Computed values

Formula; Symmetry; System; Method; Remark; Result; measured
indium gallium aluminum arsenide In3GaAl2As6; Pm, No. 6; -; DFT (r2SCAN); -; "lattice parameter a 7.221 Å; unit-cell edge length b 4.159 Å; cell length c 10.18 Å"; -
Mg3Sc4Hf; P4/mmm; -; DFT (r2SCAN); -; "lattice parameter a 3.261 Å; cell length c 17.61 Å"; -
BaSr4Zn; P4/mmm; (110) surface, 8.5 Å film; hybrid DFT (HSE06); doubtful; DOS within ~0.2 eV of EF 1.045 states/eV per atom; -
MnCoTe2; P-4m2; sheet, 2 layers; hybrid DFT (HSE06); -; calculated Eg 0.00 eV; -
AgInSe2; -; (11-20) film, about 9 Å thick (on the ordered crystal's own axes), with Te for the outermost Se; hybrid DFT (HSE06); -; calculated min. direct gap 1.452 eV; -
Hf2Zr3Al intermetallic; Amm2, No. 38; -; hybrid DFT (HSE06); -; calculated Eg 0.00 eV; -
Mg3ZrPt2 intermetallic; Pmc21, No. 26; -; hybrid DFT (HSE06); -; calculated Eg 0.00 eV; -
MoCu; P4/mmm; W substituting for Mo, 1 in 16; DFT (r2SCAN); -; ΔE_sub 0.30 eV; -
delafossite AgAlO2; R-3m, No. 166; -; vdW-DF2; -; "calculated largest energy gap near the Fermi level 1.639 eV; calculated energy separation between the highest filled and lowest empty states 1.639 eV"; optical gap 3.6 eV (powder, diffuse reflectance)
MgMnGe; P4/nmm; (100) surface, 5.7 Å film; r2SCAN+rVV10; -; "DOS within ~0.2 eV of EF 0.550 states/eV per atom; spin polarization ratio near the Fermi energy -12.80 %; largest atomic spin magnetic moment 3.329 Bohr magnetons"; -
cesium cadmium thallium chloride CsCdTlCl6; P312, No. 149; (11-20) face, 10.2 Å film; hybrid DFT (HSE06); -; surface formation energy 0.12 J m⁻²; -
KLaGeS4; P21; neutral La vacancy, 28-atom cell; PBEsol0; -; "calculated largest energy gap near the Fermi level 2.856 eV; total spin magnetic moment of the cell 1 Bohr magnetons; largest atomic spin magnetic moment 0.161 Bohr magnetons"; undoped KLaGeS4 (P21): band gap 3.34 eV
Mg5In6Al intermetallic; Immm, No. 71; -; DFT (PBEsol); without LO-TO splitting; maximum zone-center phonon frequency (no LO-TO splitting) 205 cm-1; -
TaCo2Al; Fm-3m; Cu substituting for Al, 1 in 8; GAM; doubtful: it includes the strain energy of another functional's geometry; ΔE_sub 1.75 eV; -
MgScIrNi intermetallic; F-43m, No. 216; iridium-site gold, 1 in 8; PET-OMat-S (machine-learned potential); -; ΔE_sub 0.12 eV; -
MgLaCu2Si2; C2/m; -; r2SCAN+SOC; -; DOS within ~0.4 eV of EF 0.340 states/eV per atom; -
strontium palladium zinc germanide SrPdZnGe2; I-4m2, No. 119; -; BEEF-vdW; -; DOS within ~0.4 eV of EF 0.338 states/eV per atom; -
yttrium palladium germanide YPd2Ge2; I4/mmm, No. 139; (100) face, 4.2 Å film; DFT (r2SCAN); -; work function φ 4.52 eV; -
CaCu3Si4O12; Im-3; -; r2SCAN+rVV10; -; atomic volume 8.3 A^3/atom; -
zinc bismuth manganese oxide ZnBi2MnO6; R3, No. 146; neutral interstitial oxygen, 30-atom cell; r2SCAN+rVV10; -; "total spin magnetic moment of the cell 9 Bohr magnetons; largest atomic spin magnetic moment 2.562 Bohr magnetons"; -
ScAuGa intermetallic; P-6m2, No. 187; gallium-site mercury, 1 in 12; GAM; -; DOS within ~0.4 eV of EF 0.604 states/eV per atom; -
Ca2PtAu intermetallic; P21/m, No. 11; (010) face, 8.8 Å film; SCAN+rVV10; -; work function φ 3.15 eV; -
Na6CdGe2; C2/m; (010) surface, 7.8 Å film; DFT (PBEsol); -; DOS within ~0.2 eV of EF 0.408 states/eV per atom; -
Mg2Cd3ZnTe6; Cm; neutral Zn-on-Mg antisite (site 2 of 2), 36-atom cell, from the pure elements; hybrid DFT (HSE06); doubtful: it includes the strain energy of another functional's geometry; ΔEf 0.92 eV; -